First-principles data

* orthorhombic iodine: vdW-DF3-opt2 average volume per atom 39.4 Å³ per atom; vs experimental value: volume = 41.15 Å³/atom (100 K, diffraction)
* monoclinic GeP (C2/m): optB86b-vdW average volume per atom 20.8 Å³ per atom; vs experimental value: volume = 20.75 Å³/atom (90 K, diffraction)
* cadmium indium sulfide (Fd-3m): LDA average volume per atom 22.2 Å³ per atom; vs experimental value: volume = 22.48 Å³/atom (diffraction)
* thortveitite-type Mn2P2O7 (C2/m): PBE average volume per atom 11.8 Å³ per atom; vs experimental value: volume = 11.45 Å³/atom (diffraction)
* chalcopyrite ZnSiAs2 (I-42d): r²SCAN+D4 average volume per atom 21.2 Å³ per atom
* fluorite-type CoSi2 (Fm-3m): PET-OMat (a learned potential that was trained on PBE), at its own relaxed structure and not DFT's average volume per atom 12.8 Å³ per atom; vs experimental value: volume = 12.87 Å³/atom (diffraction)
* B2 TmCd: PBE0 average volume per atom 25.0 Å³ per atom; vs experimental value: volume = 24.21 Å³/atom (diffraction)
* Sm4GaSbS9 (Aea2): vdW-DF-cx average volume per atom 22.2 Å³ per atom; vs experimental value: volume = 22.52 Å³/atom (293 K, diffraction)
* SrIn2As2 (P6_3/mmc): r²SCAN average volume per atom 28.5 Å³ per atom
* BiSeI (Pnma): HSE06 average volume per atom 35.2 Å³ per atom; vs experimental value: volume = 32.34 Å³/atom (293 K, diffraction)
* 9R-BaRuO3 (R-3m): PBEsol average volume per atom 13.4 Å³ per atom; vs experimental value: volume = 13.78 Å³/atom (diffraction)
* cesium silver indium chloride double perovskite (Fm-3m): HSEsol average volume per atom 28.1 Å³ per atom; vs experimental value: volume = 28.68 Å³/atom (213 K, diffraction)
* rock-salt vanadium monoxide: optB86b-vdW average volume per atom 9.0 Å³ per atom; vs experimental value: volume = 8.57 Å³/atom (diffraction)
* D022 TaPd3: PBEsol average volume per atom 14.9 Å³ per atom; vs experimental value: volume = 15.01 Å³/atom (diffraction)
* cubic thallium manganese chloride: vdW-DF2 average volume per atom 27.0 Å³ per atom
* BaEr2CuO5 (Pnma): BLYP average volume per atom 14.3 Å³ per atom; vs experimental value: volume = 13.40 Å³/atom (diffraction)